Q: What does GGA-PBEsol give for the Nb2O5(010) surface (space group Pmmn) (thickness t = 19.3 Å)?
A: The ionization potential is 5.8 eV.
As measured, Nb2O5 (phase not stated) has an ionisation energy of 7.79 eV.

Task: estimate the DFT-LDA result for a sheet of CdCl2-type CdBr2 (2L).
Answer: ionization potential 7.2 eV

Task: estimate the r²SCAN result for a neutral Sc-on-In antisite in ScInO3 (space group P63/mmc) (cell size N_atoms = 30).
Answer: calculated largest energy gap near the Fermi level 3.115 eV and calculated E_gap (HOMO-LUMO) 3.115 eV

Task: estimate the GGA-PBE result for β-NaFeO2-type MgSiN2.
Answer: enthalpy of formation -1.2 eV atom⁻¹

Q: What does GGA-PBE give for Hf2CN (space group C2/m)?
A: The cell length a is 12.30 angstrom, the b lattice parameter is 3.208 angstrom, the c is 11.10 angstrom and the angle between the a and c axes of the conventional cell is 116.8 deg.

Task: estimate the r²SCAN result for the chalcopyrite MgSiP2(110) surface (space group I-42d) (thickness t = 4.1 Å).
Answer: ionization potential 5.9 eV

Q: What does GGA-PBE give for the (100) surface of ZrSiO4 (space group I-4m2) (3.8 Å film)?
A: The ionization potential is 7.3 eV.

Q: What does PET-OMat-S (machine-learned potential) give for PtAs2 (space group Pa-3)?
A: The polycrystalline shear modulus in the Voigt-Reuss-Hill approximation is 77.78 GPa, the E_VRH is 196.8 GPa, the C11 is 276.4 GPa, the C12 is 70.97 GPa, the C44 is 64.49 GPa and the ν (Hill average) is 0.265.

Q: What does PET-OMAD-S (machine-learned potential) give for In2AlGa5N2As6 (space group Cm)?
A: The cell volume per atom is 21 Å³ per atom.

Task: estimate the r2SCAN+rVV10 result for NbW3S3Se4Te (space group Cm).
Answer: electronic DOS in a window of about ±0.4 eV centered on the Fermi energy 0.314 states/eV per atom

Q: What does GGA-PBE give for L12 PtNi3 (space group Pm-3m) (remark: doubtful)?
A: The Fermi velocity averaged over the Fermi surface is 2.274 10⁵ m/s.

Q: What does DFT-LDA give for a sheet of TaAsBr (space group R3m) (1L)?
A: The calculated energy band gap is 0.0 eV.

Task: estimate the GGA-PBE result for AlGaAs2 (space group P4/mmm).
Answer: cell length a 3.793 angstrom and c 5.334 angstrom

Q: What does GGA-PBE give for the wurtzite AlSb(10-10) surface (thickness t = 11.4 Å)?
A: The CBM depth below vacuum is 3.8 eV.
Measurements on AlSb (cubic, F-43m) find an electron affinity of 3.6 eV.

Task: estimate the HSE result for LiSi2N3 (space group Cmc21).
Answer: calculated energy band gap 6.5 eV
Experimentally, it has a band gap of 6.4 eV (powder).

Task: estimate the GGA-PBE result for W incorporated on the Mo sublattice (site 2 of 2) in δ3-MoN (1 of 16 replaced).
Answer: electronic DOS in a window of about ±0.4 eV centered on the Fermi energy 0.410 states/eV per atom